First-principles data

formula  space group  case  experimental value  functional  remark  result
CaTiO₃ (calcium titanate)  Imma  -  CaTiO3 (Pnma): formation enthalpy = -1661 kJ/mol (298 K, Kubaschewski's thermochemical tables)  DFT-LDA  doubtful: it includes the strain energy of another functional's geometry  formation energy -3.53 eV/atom
(110)-oriented TiPd₂Zn surface  P4/mmm  6.8 Å thick film  -  GGA-PBE  -  density of states within about 0.2 eV of the Fermi energy 0.876 states/eV per atom
Sr₄As₂O  -  film, in (100) orientation,, thickness ≈ 7 Å, indices referred to the ordered cell  -  DFT-LDA  -  electron work function 3.17 eV
ordered Mg₀.₅Zn₀.₅I₂  P2/m  two-dimensional (2D) nanosheet, N = 2 layers  -  PBE+D3(BJ)  -  average distance from each atom to its closest neighbor 2.867 Å; thickness between the outermost atoms 10.15 Å; average layer spacing d_avg 6.801 Å
TiSnS₃Se  P3m1  neutral Ti-on-Sn antisite defect (next to 6 S), 36-atom simulation cell, with respect to the elemental phases  -  r2SCAN+D3(BJ)  -  E_f -2.40 eV
B₂NAs  C2/m  C incorporated on the N sublattice, 12.5% C-doped  -  GGA-PBE  -  density of states within about 0.4 eV of the Fermi energy 0.155 states/eV per atom
(110)-oriented chalcopyrite silver gallium telluride surface  -  8.9 Å thick film  -  SevenNet-l3i5 (machine-learned potential)  -  surface formation energy 0.22 J/m2
VMo₃N₄  P3̄m1  -  -  r²SCAN  -  length of lattice vector a 2.835 Å; unit cell dimension c 11.15 Å
3R-molybdenum diselenide  R3m  -  MoSe2 (1H monolayer, P63/mmc): electron mass = 0.8 m_e (monolayer, temperature dependence of Shubnikov-de Haas oscillation amplitude)  DFT-LDA  -  conduction-band effective mass 0.54 m0
CdAs  Pbca  -  -  PBE+D4  doubtful: it includes the strain energy of another functional's geometry  formation energy -0.04 eV/atom
(112̄0)-oriented layered hexagonal scandium nitride surface  -  5.5 Å thick film  -  DFT-LDA  doubtful: it includes the strain energy of another functional's geometry  surface formation energy 1.71 J/m2
CNH₆F  R3m  two-dimensional (2D) nanosheet, N = 2 layers  -  PBE+D3(BJ)  -  calculated Eg^dir 3.161 eV
Co (cobalt)  -  film, in (0001) orientation,, ca. 14 Å thick  -  GGA-PBEsol  -  magnetic moment 1.60 Bohr magnetons per atom
(112̄0)-oriented HfSiC₂ surface  R3m  8.3 Å thick film  -  RPBE  -  ionization potential 3.63 eV
Bi₂SSeTe  R3m  two-dimensional (2D) nanosheet, N = 2 layers  -  PET-OMat-S+D3(BJ) (machine-learned potential)  -  cleavage energy 0.36 J/m2
HfZrO4  P21/m  (010) surface, 3.6 Å film  -  HSE  -  CBM depth below vacuum 1.95 eV
ordered InSe₀.₅S₀.₅  R3m  two-dimensional (2D) nanosheet, layer number N = 1  -  HSE06@PBE  doubtful  ionization potential 6.78 eV
Hg₂GeO₄  Fddd  two-dimensional (2D) nanosheet, N = 2 layers  -  HSE06@PBE  -  ionization potential 7.97 eV
MgAg₂Al  Fm3̄m  Au incorporated on the Ag sublattice, on 1 of 16 sublattice sites  -  PET-OMat-S (machine-learned potential)  -  substitutional energy -0.72 eV
Na2CO3  C2/m  B substituting for C, 25% B  -  PW91  -  cell spin magnetic moment 0.926 μB; maximum site-projected spin moment 0.173 μB
K₂S₃ (potassium trisulfide)  Cmc2₁  -  formation enthalpy = -467 kJ/mol (at 298 K, from a table of recommended values)  PBE+D4  doubtful: it includes the strain energy of another functional's geometry  formation energy -0.89 eV/atom
InGaAl₂O₆  Cm  -  -  MS2  doubtful: it includes the strain energy of another functional's geometry  mixing enthalpy with respect to C2/m GaAlO₃ and C2/m InAlO₃ 56.77 meV/atom
2H-tin disulfide  P3̄m1  two-dimensional (2D) nanosheet, N = 3 layers  SnS2 (P-3m1): electron affinity = 4.16 eV (single crystal, 300 K, slight surface contamination, possible band bending, XPS and IPES)  DFT-LDA  -  CBM depth below vacuum 5.41 eV
Sc₄CN₃  Pm3̄m  -  -  MACE-MPA-0 (machine-learned potential)  -  V/N 12.0 Å³ per atom
TaS2  -  P substituting for S in a sheet, 1 in 24  -  RPBE  -  electron work function 5.87 eV
FeCo2Ni  P4/mmm  (110) surface, 5.2 Å film  -  DFT-LDA  -  calculated energy gap 0.00 eV
NbW₃Se₈  Pmm2  neutral vacant Se site (site 1 of 4), 24-atom simulation cell, with respect to the elemental phases  -  r2SCAN+rVV10  doubtful: it includes the strain energy of another functional's geometry  E_f 3.54 eV
RbYF₄  R3̄m  Zr incorporated on the Y sublattice, on 1 of 4 sublattice sites  -  GGA-PBE  -  cell spin magnetic moment 1 μB; maximum site-projected spin moment 1.065 μB
AlIn₃P₂Sb₂  Cm  -  -  GGA-PBE  -  vL (polycrystal) 4.189 km/s; vt (polycrystal) 2.361 km/s; Debye temperature from elastic constants 253.0 K
ThNi₂  Fd3̄m  -  -  r²SCAN  -  length of lattice vector a 7.283 Å
MgVPO₆  Cm  -  -  GGA-PBEsol  doubtful: it includes the strain energy of another functional's geometry  formation energy -2.32 eV/atom
Ge3Si3N8  R-3m  neutral Ge-on-Si antisite (4-fold site), 28-atom cell, from the pure elements  -  PBEsol+D3  doubtful: it includes the strain energy of another functional's geometry  E_f 1.98 eV